| formula | space group | lab value | theory | result |
|---|---|---|---|---|
| CoMgTe₃ | Pmn2₁, #31 | - | PET-OMat, harmonic, on a structure that the potential relaxed and DFT didn't | lowest optical phonon at Γ (negative if imaginary) by a learned potential -31 cm⁻¹; highest phonon at Γ without the LO shift by a learned potential 267 cm⁻¹; lowest phonon among the waves that double the cell (negative if imaginary) by a learned potential -33 cm⁻¹; most imaginary phonon (negative, or 0 if there is none) by a learned potential -33 cm⁻¹; top of the phonon spectrum by a learned potential 284 cm⁻¹ |
| Ba2FeCrO5 | P-6m2 | - | PET-OMat, harmonic, on a structure that the potential relaxed and DFT didn't | lowest optical phonon at Γ (negative if imaginary) by a learned potential -112 cm⁻¹; highest phonon at Γ without the LO shift by a learned potential 844 cm⁻¹; lowest phonon among the waves that double the cell (negative if imaginary) by a learned potential -117 cm⁻¹; most imaginary phonon (negative, or 0 if there is none) by a learned potential -117 cm⁻¹; top of the phonon spectrum by a learned potential 844 cm⁻¹ |
| HPC-Bi₂O₃ | - | - | a learned potential, harmonic, on a structure that the potential relaxed and DFT didn't | lowest optical phonon at Γ (negative if imaginary) by a learned potential -87 cm⁻¹; highest phonon at Γ without the LO shift by a learned potential 552 cm⁻¹; lowest phonon among the waves that double the cell (negative if imaginary) by a learned potential -77 cm⁻¹; most imaginary phonon (negative, or 0 if there is none) by a learned potential -87 cm⁻¹; top of the phonon spectrum by a learned potential 615 cm⁻¹ |
| Au₂ZrAsP | Pmmn, #59 | - | PET-MAD, harmonic, on a structure that the potential relaxed and DFT didn't | lowest optical phonon at Γ (negative if imaginary) by a learned potential 5 cm⁻¹; highest phonon at Γ without the LO shift by a learned potential 328 cm⁻¹; lowest phonon among the waves that double the cell (negative if imaginary) by a learned potential 2 cm⁻¹; most imaginary phonon (negative, or 0 if there is none) by a learned potential 0 cm⁻¹; top of the phonon spectrum by a learned potential 328 cm⁻¹; mean phonon frequency by a learned potential 148 cm⁻¹ |
| SnFe₂Ge | P3m1, #156 | - | PET-OMat, harmonic, on a structure that the potential relaxed and DFT didn't | lowest optical phonon at Γ (negative if imaginary) by a learned potential 7 cm⁻¹; highest phonon at Γ without the LO shift by a learned potential 333 cm⁻¹; lowest phonon among the waves that double the cell (negative if imaginary) by a learned potential 3 cm⁻¹; most imaginary phonon (negative, or 0 if there is none) by a learned potential 0 cm⁻¹; top of the phonon spectrum by a learned potential 333 cm⁻¹; mean phonon frequency by a learned potential 171 cm⁻¹ |
| Cu₃TiSi₃ | Cmcm, #63 | - | PET-MAD, harmonic, on a structure that the potential relaxed and DFT didn't | lowest optical phonon at Γ (negative if imaginary) by a learned potential 6 cm⁻¹; highest phonon at Γ without the LO shift by a learned potential 360 cm⁻¹; lowest phonon among the waves that double the cell (negative if imaginary) by a learned potential -40 cm⁻¹; most imaginary phonon (negative, or 0 if there is none) by a learned potential -40 cm⁻¹; top of the phonon spectrum by a learned potential 375 cm⁻¹ |
| MoIn₂O₅ | C2/c, #15 | - | PET-OMat, harmonic, on a structure that the potential relaxed and DFT didn't | lowest optical phonon at Γ (negative if imaginary) by a learned potential 93 cm⁻¹; highest phonon at Γ without the LO shift by a learned potential 677 cm⁻¹; lowest phonon among the waves that double the cell (negative if imaginary) by a learned potential 45 cm⁻¹; most imaginary phonon (negative, or 0 if there is none) by a learned potential 0 cm⁻¹; top of the phonon spectrum by a learned potential 694 cm⁻¹; mean phonon frequency by a learned potential 325 cm⁻¹ |
| MgGeBi2 | P3m1 | - | PET-MAD, harmonic, on a structure that the potential relaxed and DFT didn't | lowest optical phonon at Γ (negative if imaginary) by a learned potential -7 cm⁻¹; highest phonon at Γ without the LO shift by a learned potential 293 cm⁻¹; lowest phonon among the waves that double the cell (negative if imaginary) by a learned potential -7 cm⁻¹; top of the phonon spectrum by a learned potential 345 cm⁻¹ |
| YAu3O6 | Pmmn | - | PET-MAD, harmonic, on a structure that the potential relaxed and DFT didn't | lowest optical phonon at Γ (negative if imaginary) by a learned potential 38 cm⁻¹; highest phonon at Γ without the LO shift by a learned potential 693 cm⁻¹; lowest phonon among the waves that double the cell (negative if imaginary) by a learned potential 23 cm⁻¹; most imaginary phonon (negative, or 0 if there is none) by a learned potential 0 cm⁻¹; top of the phonon spectrum by a learned potential 695 cm⁻¹; mean phonon frequency by a learned potential 343 cm⁻¹ |
| FeF3 | P6322 | - | PET-OMat, harmonic, on a structure that the potential relaxed and DFT didn't | lowest optical phonon at Γ (negative if imaginary) by a learned potential 136 cm⁻¹; highest phonon at Γ without the LO shift by a learned potential 586 cm⁻¹; lowest phonon among the waves that double the cell (negative if imaginary) by a learned potential 65 cm⁻¹; most imaginary phonon (negative, or 0 if there is none) by a learned potential 0 cm⁻¹; top of the phonon spectrum by a learned potential 634 cm⁻¹; mean phonon frequency by a learned potential 287 cm⁻¹ |
| Mg₂OCN₂ | R3̄m, #166 | - | PET-MAD, harmonic, on a structure that the potential relaxed and DFT didn't | lowest optical phonon at Γ (negative if imaginary) by a learned potential 132 cm⁻¹; highest phonon at Γ without the LO shift by a learned potential 2180 cm⁻¹; lowest phonon among the waves that double the cell (negative if imaginary) by a learned potential -32 cm⁻¹; most imaginary phonon (negative, or 0 if there is none) by a learned potential -32 cm⁻¹; top of the phonon spectrum by a learned potential 2299 cm⁻¹ |
| GaFeB | Cmmm, #65 | - | PET-OMat, harmonic, on a structure that the potential relaxed and DFT didn't | lowest optical phonon at Γ (negative if imaginary) by a learned potential 67 cm⁻¹; highest phonon at Γ without the LO shift by a learned potential 899 cm⁻¹; lowest phonon among the waves that double the cell (negative if imaginary) by a learned potential 40 cm⁻¹; most imaginary phonon (negative, or 0 if there is none) by a learned potential 0 cm⁻¹; top of the phonon spectrum by a learned potential 907 cm⁻¹; mean phonon frequency by a learned potential 324 cm⁻¹ |
| ScMnCdHoO₆ | P2₁, #4 | - | PET-OMat, harmonic, on a structure that the potential relaxed and DFT didn't | lowest optical phonon at Γ (negative if imaginary) by a learned potential 82 cm⁻¹; highest phonon at Γ without the LO shift by a learned potential 656 cm⁻¹; lowest phonon among the waves that double the cell (negative if imaginary) by a learned potential 59 cm⁻¹; most imaginary phonon (negative, or 0 if there is none) by a learned potential 0 cm⁻¹; top of the phonon spectrum by a learned potential 677 cm⁻¹; mean phonon frequency by a learned potential 327 cm⁻¹ |
| Cu₂SiO₆Se | P1̄, #2 | - | PET-OMat, harmonic, on a structure that the potential relaxed and DFT didn't | lowest optical phonon at Γ (negative if imaginary) by a learned potential 15 cm⁻¹; highest phonon at Γ without the LO shift by a learned potential 1224 cm⁻¹; lowest phonon among the waves that double the cell (negative if imaginary) by a learned potential 8 cm⁻¹; most imaginary phonon (negative, or 0 if there is none) by a learned potential 0 cm⁻¹; top of the phonon spectrum by a learned potential 1224 cm⁻¹; mean phonon frequency by a learned potential 380 cm⁻¹ |
| Mo₂YN₃ | P3̄, #147 | - | PET-MAD, harmonic, on a structure that the potential relaxed and DFT didn't | lowest optical phonon at Γ (negative if imaginary) by a learned potential 42 cm⁻¹; highest phonon at Γ without the LO shift by a learned potential 781 cm⁻¹; lowest phonon among the waves that double the cell (negative if imaginary) by a learned potential 7 cm⁻¹; most imaginary phonon (negative, or 0 if there is none) by a learned potential 0 cm⁻¹; top of the phonon spectrum by a learned potential 781 cm⁻¹; mean phonon frequency by a learned potential 378 cm⁻¹ |
| Ta₂In₂O₅ | Amm2, #38 | - | PET-MAD, harmonic, on a structure that the potential relaxed and DFT didn't | lowest optical phonon at Γ (negative if imaginary) by a learned potential -10 cm⁻¹; highest phonon at Γ without the LO shift by a learned potential 965 cm⁻¹; lowest phonon among the waves that double the cell (negative if imaginary) by a learned potential -45 cm⁻¹; most imaginary phonon (negative, or 0 if there is none) by a learned potential -45 cm⁻¹; top of the phonon spectrum by a learned potential 975 cm⁻¹ |
| Ga | Immm | Ga (Cmce): highest zone-centre phonon = 246 cm⁻¹ (Raman scattering) | PET-MAD, harmonic, on a structure that the potential relaxed and DFT didn't | lowest optical phonon at Γ (negative if imaginary) by a learned potential 85 cm⁻¹; highest phonon at Γ without the LO shift by a learned potential 243 cm⁻¹; lowest phonon among the waves that double the cell (negative if imaginary) by a learned potential 41 cm⁻¹; most imaginary phonon (negative, or 0 if there is none) by a learned potential 0 cm⁻¹; top of the phonon spectrum by a learned potential 243 cm⁻¹; mean phonon frequency by a learned potential 136 cm⁻¹ |
| Au₃W₂P₅ | Pmn2₁, #31 | - | PET-MAD, harmonic, on a structure that the potential relaxed and DFT didn't | lowest optical phonon at Γ (negative if imaginary) by a learned potential 9 cm⁻¹; highest phonon at Γ without the LO shift by a learned potential 553 cm⁻¹; lowest phonon among the waves that double the cell (negative if imaginary) by a learned potential 4 cm⁻¹; most imaginary phonon (negative, or 0 if there is none) by a learned potential 0 cm⁻¹; top of the phonon spectrum by a learned potential 553 cm⁻¹; mean phonon frequency by a learned potential 217 cm⁻¹ |
| Y2Ge | R-3 | - | PET-OMat, harmonic, on a structure that the potential relaxed and DFT didn't | lowest optical phonon at Γ (negative if imaginary) by a learned potential 27 cm⁻¹; highest phonon at Γ without the LO shift by a learned potential 206 cm⁻¹; lowest phonon among the waves that double the cell (negative if imaginary) by a learned potential 14 cm⁻¹; most imaginary phonon (negative, or 0 if there is none) by a learned potential 0 cm⁻¹; top of the phonon spectrum by a learned potential 206 cm⁻¹; mean phonon frequency by a learned potential 127 cm⁻¹ |
| BeCd₄O₅ | Pca2₁, #29 | - | PET-MAD, harmonic, on a structure that the potential relaxed and DFT didn't | lowest optical phonon at Γ (negative if imaginary) by a learned potential 21 cm⁻¹; highest phonon at Γ without the LO shift by a learned potential 929 cm⁻¹; lowest phonon among the waves that double the cell (negative if imaginary) by a learned potential 11 cm⁻¹; most imaginary phonon (negative, or 0 if there is none) by a learned potential 0 cm⁻¹; top of the phonon spectrum by a learned potential 973 cm⁻¹; mean phonon frequency by a learned potential 306 cm⁻¹ |
| MoRuScO₆ | P4̄2₁m, #113 | - | PET-MAD, harmonic, on a structure that the potential relaxed and DFT didn't | lowest optical phonon at Γ (negative if imaginary) by a learned potential 102 cm⁻¹; highest phonon at Γ without the LO shift by a learned potential 776 cm⁻¹; lowest phonon among the waves that double the cell (negative if imaginary) by a learned potential 62 cm⁻¹; most imaginary phonon (negative, or 0 if there is none) by a learned potential 0 cm⁻¹; top of the phonon spectrum by a learned potential 776 cm⁻¹; mean phonon frequency by a learned potential 370 cm⁻¹ |
| TlPd2TiO5 | Pmmm | - | PET-MAD, harmonic, on a structure that the potential relaxed and DFT didn't | lowest optical phonon at Γ (negative if imaginary) by a learned potential 26 cm⁻¹; highest phonon at Γ without the LO shift by a learned potential 737 cm⁻¹; lowest phonon among the waves that double the cell (negative if imaginary) by a learned potential 21 cm⁻¹; most imaginary phonon (negative, or 0 if there is none) by a learned potential 0 cm⁻¹; top of the phonon spectrum by a learned potential 748 cm⁻¹; mean phonon frequency by a learned potential 320 cm⁻¹ |
| NiSi2O5 | Pbcn | - | PET-OMat, harmonic, on a structure that the potential relaxed and DFT didn't | lowest optical phonon at Γ (negative if imaginary) by a learned potential 85 cm⁻¹; highest phonon at Γ without the LO shift by a learned potential 1108 cm⁻¹; lowest phonon among the waves that double the cell (negative if imaginary) by a learned potential 44 cm⁻¹; most imaginary phonon (negative, or 0 if there is none) by a learned potential 0 cm⁻¹; top of the phonon spectrum by a learned potential 1179 cm⁻¹; mean phonon frequency by a learned potential 487 cm⁻¹ |
| NbHfLaO₅ | Pca2₁, #29 | - | PET-MAD, harmonic, on a structure that the potential relaxed and DFT didn't | lowest optical phonon at Γ (negative if imaginary) by a learned potential 15 cm⁻¹; highest phonon at Γ without the LO shift by a learned potential 749 cm⁻¹; lowest phonon among the waves that double the cell (negative if imaginary) by a learned potential 7 cm⁻¹; most imaginary phonon (negative, or 0 if there is none) by a learned potential 0 cm⁻¹; top of the phonon spectrum by a learned potential 753 cm⁻¹; mean phonon frequency by a learned potential 330 cm⁻¹ |